{"compound": "TaKO3", "space_group": "No. 221", "system": "ε_biax = +0.8% in the (111) plane", "expt.": "unstrained TaKO3 (Pm-3m): smallest direct gap = 4.35 eV (single crystal, spectroscopic ellipsometry)", "method": "PBE0", "calculated min. direct gap [eV]": 4.800}
{"compound": "TiNb2MoN4", "space_group": "P3m1", "system": "+0.5% biaxial strain in the (11-20) plane", "method": "optB88-vdW", "density of states within about 0.2 eV of the Fermi energy [states/eV per atom]": 0.401}
{"compound": "NiTaSi2", "space_group": "No. 31", "method": "AM05", "density of states within about 0.2 eV of the Fermi energy [states/eV per atom]": 0.506}
{"compound": "cubic ZrCaO3", "method": "PBE", "average electron effective mass [mₑ]": 0.53}
{"compound": "ZrSe2", "space_group": "No. 225", "method": "optB88-vdW", "volume [Å³/atom]": 24.1}
{"compound": "In2AsSb", "space_group": "P4mm", "system": "started as P4mm", "expt.": "InAs0.50Sb0.50 (alloy, zinc blende, F-43m): band gap = 0.11 eV (film, 5 K, magneto-infrared transmission)", "method": "HSE06", "calculated band gap [eV]": 0.00}
{"compound": "Zr2PbCaO6", "space_group": "No. 38", "method": "TPSS", "remark": "doubtful: it includes the strain energy of another functional's geometry", "E_f [eV atom⁻¹]": -2.93}
{"compound": "CdBa2TeS6", "space_group": "No. 87", "system": "at 4.5 GPa", "method": "r²SCAN+D3(BJ)", "remark": "doubtful: it relaxed to a cell whose proportions differ from the given one's by over 8%", "volume [Å³/atom]": 23.6}
{"compound": "FeNi", "space_group": "No. 74", "expt.": "Fe0.5Ni0.5 (alloy, Fm-3m): saturation moment per atom = 1.56 μB (single crystal, 300 K, disordered, volume magnetization)", "method": "RPBE", "magnetic moment per atom [μB per atom]": 1.65}
{"compound": "CuV2S4", "space_group": "Fd-3m", "system": "at 1.5 GPa", "expt.": "CuV2S4 (spinel, Fd-3m) at ambient pressure: band gap = 0 eV (a metal, no gap)", "method": "HSEsol", "calculated band gap [eV]": 0.00}
{"compound": "Mo2S3Se", "space_group": "Pm", "expt.": "Mo2S3Se (alloy, P63/mmc): optical gap = 1.79 eV (1 layer, photoluminescence)", "method": "HSE06@PBE", "calculated band gap [eV]": 1.18}
{"compound": "Pb2Zn", "space_group": "No. 140", "system": "lattice fixed to that of ZnIn2", "method": "PBE", "density of states within about 0.2 eV of the Fermi energy [states/eV per atom]": 0.406}
{"compound": "AlInAsSb", "space_group": "No. 160", "method": "revPBE+D3(BJ)", "calculated band gap [eV]": 0.00}
{"compound": "Zn7S4Se3", "space_group": "No. 160", "method": "PBEsol+D3(BJ)", "calculated band gap [eV]": 1.68}
{"compound": "InSc2YN4", "space_group": "No. 139", "method": "optB88-vdW", "lowest optical phonon frequency at Γ (imaginary shown as negative) [cm-1]": 94.19}
{"compound": "Zr3HfO8", "space_group": "P-4m2", "system": "-1% biaxial strain in the (001) plane", "method": "PBEsol", "volume [Å³/atom]": 10.8}
{"compound": "AlGaZnSe4", "space_group": "No. 82", "method": "LDA", "Debye temperature ΘD from the average sound velocity [K]": 279.9}
{"compound": "GeSiO4", "space_group": "No. 14", "system": "+1% [010] uniaxial strain", "method": "PW91", "calculated min. direct gap [eV]": 3.039}
{"compound": "TiLaO2S", "space_group": "No. 123", "method": "SevenNet-0 (machine-learned potential)", "remark": "without LO-TO splitting", "highest phonon wavenumber at q = 0 (without LO–TO splitting) [cm-1]": 406}
{"compound": "NaTaS3", "space_group": "R3c", "method": "PET-OMAD-S+D3(BJ) (machine-learned potential)", "lowest optical phonon frequency at Γ (imaginary shown as negative) [cm-1]": 49.99}
{"compound": "Sn2HgPb2Te5", "space_group": "No. 99", "system": "at 1 GPa", "method": "r²SCAN", "calculated band gap [eV]": 0.00}
{"compound": "InYAl2N4", "space_group": "P3m1", "method": "PBE", "direction-averaged hole mass mh (harmonic mean) [mₑ]": 0.665, "Hill-averaged shear modulus GH [GPa]": 45.34, "Young's modulus (Voigt–Reuss–Hill average) [GPa]": 122.7, "stiffness matrix element C11 [GPa]": 222.0, "stiffness matrix element C12 [GPa]": 88.51}
{"compound": "Mn3Se2", "space_group": "No. 99", "system": "sheared by +2.25% between the [100] and [001] axes", "method": "PBEsol", "density of states within about 0.2 eV of the Fermi energy [states/eV per atom]": 0.766, "electron spin polarization in an energy window around EF [%]": -29.76, "highest spin moment of any atom [μB]": 2.492, "E_strained − E_unstrained [meV atom⁻¹]": 0.997, "σ_shear [GPa]": 0.934}
{"compound": "anatase HfO2", "space_group": "I41/amd", "expt.": "HfO2 (phase not stated): smallest direct gap = 5.9 eV", "method": "r²SCAN", "calculated min. direct gap [eV]": 4.898}
{"compound": "lautite (CuAsS)", "expt.": "volume = 19.37 Å³/atom (diffraction)", "method": "PET-OMAD-S (machine-learned potential)", "volume [Å³/atom]": 18.9}
{"compound": "Al2GaSb3", "space_group": "No. 156", "system": "at 3 GPa", "method": "PBEsol", "remark": "without LO-TO splitting", "highest phonon wavenumber at q = 0 (without LO–TO splitting) [cm-1]": 341}
{"compound": "NbTaNaKO6", "space_group": "No. 47", "method": "PBE", "lowest optical phonon frequency at Γ (imaginary shown as negative) [cm-1]": -174.8}
{"compound": "NiSe", "space_group": "No. 131", "system": "uniaxial ε_[001] = +3%, ε⊥ = 0", "method": "r²SCAN+SOC", "remark": "doubtful: the average over energy may be far from the value at the Fermi level itself, and can even change the other way", "density of states within about 0.2 eV of the Fermi energy [states/eV per atom]": 0.607}
{"compound": "ZnPbTe2", "space_group": "No. 115", "system": "lattice fixed to that of HgZnTe2", "method": "PBE+D3(BJ)", "remark": "doubtful: the gap is so narrow that the bands may be crossed or inverted", "calculated min. direct gap [eV]": 1.170}
{"compound": "Ni3Y2PCl", "space_group": "No. 160", "system": "+2% [0001] uniaxial strain", "method": "MACE-MPA-0 (machine-learned potential)", "remark": "doubtful: it relaxed to a cell whose proportions differ from the given one's by over 8%", "volume [Å³/atom]": 18.0}
{"compound": "GeSi3O8", "space_group": "Cmmm", "method": "PBE", "calculated min. direct gap [eV]": 3.550}
{"compound": "PbCrO3", "space_group": "Pm-3m", "method": "HSE06", "remark": "not the ground state", "magnetic moment per atom [μB per atom]": 0.40}